Computed values

1. Ag16Mg7BeGe8O32 (I-4), spin-paired calculation: r2SCAN V/N 13.5 Å3/atom
2. Li6ZnO4 (P42/nmc): r²SCAN+rVV10 V/N 8.8 Å3/atom
3. Zr2SnC MAX phase: r2SCAN density ρ 7.19 g cm⁻³, decomposition energy (negative if stable) -17 meV atom⁻¹, crystal binding energy relative to isolated atoms 6.44 eV per atom, DOS at EF 0.39 per eV per atom [experiment: density = 7.16 g/cm³]
4. Cu2InAlSe4 (I-4): HSEsol net magnetic moment μ 0.00 μB/atom
5. CsCuZrSe3 (Cmcm), (010)-oriented surface: r2SCAN valence band maximum below the vacuum level 1.57 eV
6. Co3Ni (P63/mmc), (0001) surface: RPBE *COOH adsorption energy ΔE from RPBE -0.53 eV, *HCOO adsorption energy ΔE from RPBE -1.01 eV, E_ads(COOH) − E_ads(HCOO) (RPBE) 0.476 eV
7. defect chalcopyrite CdGa2Se4: r2SCAN V/N 26.1 Å3/atom [experiment: volume = 25.28 Å³/atom (diffraction)]
8. Ti4Ni2P3 (Amm2), P interstitial (P_i): r2SCAN binding energy of a single interstitial P atom -1.13 eV, excess volume of the cell with one added P atom over the pristine cell 18.9 Å³, M_tot(host cell + one P atom) − M_tot(host cell) 0.00 Bohr magnetons
9. Y3S2 (R-3m): r2SCAN modulus of rigidity (G) 46 GPa, Young's modulus of elasticity 114 GPa
10. Th2AgZnSi2 (Pmm2): r²SCAN+rVV10 ΔEf -0.59 eV per atom
11. double perovskite Ba2MgWO6 (Fm-3m): HSE06 V/N 13.3 Å3/atom [experiment: volume = 13.35 Å³/atom (diffraction)]
12. CaBi16Ni7O48 (C2/m): r²SCAN+U ΔEf -1.12 eV per atom
13. KBa2Nb3O9 (P-3m1): r2SCAN net magnetic moment μ 0.00 μB/atom
14. InSn2Br5 (I4/mcm): r²SCAN+rVV10 V/N 30.4 Å3/atom
15. K2AsH (Cmcm): r2SCAN ΔEf -0.49 eV per atom
16. Hf2CBi (P63/mmc): r2SCAN modulus of rigidity (G) 56 GPa, Young's modulus of elasticity 147 GPa
17. ZrSi2O6 (C2/c): r2SCAN density ρ 3.50 g cm⁻³, decomposition energy (negative if stable) 58 meV atom⁻¹, crystal binding energy relative to isolated atoms 6.79 eV per atom
18. NaLuTe2 (R-3m): HSE06 theoretical Eg^dir 3.23 eV, theoretical band gap in the presence of spin-orbit coupling 1.55 eV
19. Ag2InTe3 (Cc): r2SCAN ΔEf -0.23 eV per atom
20. TiIn23Al8P32 (P-42m): r²SCANh V/N 24.1 Å3/atom
21. CdSiP2 (I-42d): r2SCAN shallow-donor binding energy in the hydrogenic effective-mass approximation 35.3 meV, hydrogenic donor radius 16.8 angstrom, effective static dielectric constant seen by a point charge 12.1
22. cubic antiperovskite Ca3BiN, (100)-oriented surface: r2SCAN (remark: on (100), nearest to Ca and N) r2SCAN activation energy for dissociation of adsorbed H2 0.01 eV, TS energy for H2 bond scission calculated with the r2SCAN meta-GGA -0.11 eV, r2SCAN energy of H2 fragments coadsorbed on neighboring sites -2.25 eV
23. HfVW (Imma), (013)-oriented surface: r2SCAN E_surf 2.71 J m⁻²
24. Al2GeSe (I-42d), (110) surface: HSE06, as a correction to r²SCAN+rVV10 IP_HSE06 5.43 eV, EA (HSE06, most stable surface) 3.69 eV